DFT results

- hauerite (MnS2): rev-vdW-DF2 volume per atom 13.9 Å³ per atom [measured: volume 18.76 Å³/atom (diffraction)]
- Tl2O [R-3m]: RPBE (remark: it relaxed far from the starting structure) volume per atom 35.5 Å³ per atom [measured: volume 22.51 Å³/atom (diffraction)]
- Heusler Mn2VAl: LDA volume per atom 11.4 Å³ per atom
- B6P [R-3m, No. 166]: BEEF-vdW volume per atom 8.8 Å³ per atom
- L12 Mn3Ir: r2SCAN volume per atom 14.0 Å³ per atom
- Heusler Ru2MnSi [Fm-3m]: BLYP volume per atom 13.5 Å³ per atom
- CsYZnSe3 [Cmcm, No. 63]: MS2 volume per atom 30.3 Å³ per atom [measured: volume 29.82 Å³/atom (153 K, diffraction)]
- K2Mn(SO4)2·2H2O [P-1, No. 2]: AM05 volume per atom 12.3 Å³ per atom [measured: volume 11.94 Å³/atom (diffraction)]
- 1T-SnSe2 [P-3m1, No. 164]: PBEsol volume per atom 25.9 Å³ per atom [measured: volume 25.73 Å³/atom (diffraction)]
- CsSbS2 [P21/c]: revPBE volume per atom 49.4 Å³ per atom [measured: volume 32.64 Å³/atom (diffraction)]
- Zn3As2 [P4_2/nmc, No. 137]: r2SCANh volume per atom 20.3 Å³ per atom [measured: volume 20.33 Å³/atom (diffraction)]
- GdPdBi [F-43m, No. 216]: rev-vdW-DF2 volume per atom 25.4 Å³ per atom
- β-NaFeO2-type ZnGeN2: revTPSS volume per atom 11.6 Å³ per atom [measured: volume 11.40 Å³/atom (diffraction)]
- 2MC-Sb5O7I: revPBE (remark: it relaxed far from the starting structure) volume per atom 25.4 Å³ per atom [measured: volume 19.20 Å³/atom (diffraction)]
- LiSrAl3N4 [P-1, No. 2]: rev-vdW-DF2 volume per atom 11.6 Å³ per atom
- CsGdHgSe3 [Cmcm, No. 63]: vdW-DF-cx volume per atom 30.8 Å³ per atom [measured: volume 31.44 Å³/atom (153 K, diffraction)]
- auricupride (Cu3Au): BEEF-vdW volume per atom 14.0 Å³ per atom [measured: volume 13.08 Å³/atom (diffraction)]
- NaSc(SeO3)2 [Pnma, No. 62]: PBEsol volume per atom 14.2 Å³ per atom [measured: volume 14.24 Å³/atom (298 K, diffraction)]
- δ-AuSn [P63/mmc]: BEEF-vdW volume per atom 24.9 Å³ per atom [measured: volume 22.35 Å³/atom (diffraction)]
- C40 NbSi2 [P6222]: PBE volume per atom 14.7 Å³ per atom [measured: volume 14.60 Å³/atom (diffraction)]
- lacunar spinel GaNb4S8: AM05 volume per atom 18.9 Å³ per atom [measured: volume 19.14 Å³/atom (293 K, diffraction)]
- Rb2CuVS4 [Fddd]: RPBE volume per atom 30.7 Å³ per atom [measured: volume 26.55 Å³/atom (293 K, diffraction)]
- CsSbSe2 [P2_1/c, No. 14]: HSE06 volume per atom 37.6 Å³ per atom [measured: volume 35.65 Å³/atom (diffraction)]
- γ′-Ni3Al [Pm-3m]: B3LYP volume per atom 11.4 Å³ per atom